Simulation summary

When CdF2 (Fm-3m) is measured, the volume is 13.03 Å³/atom (diffraction). At the r2SCAN+D3 level, fluorite CdF2 shows a volume per atom of 12.9 A^3/atom.
Experiment gives VIr (Cmmm) a volume of 13.67 Å³/atom (diffraction). According to revPBE+D3, alpha-VIr has a volume per atom of 13.2 A^3/atom.
As measured, NaLuS2 (R-3m) has a volume of 21.69 Å³/atom (300 K, diffraction). According to rev-vdW-DF2, NaLuS2 (R-3m, #166) has a volume per atom of 21.4 A^3/atom.
Experiment gives Sn2S3 (Pnma) a volume of 23.34 Å³/atom (diffraction). According to r2SCAN+D4, ottemannite Sn2S3 has a volume per atom of 24.3 A^3/atom.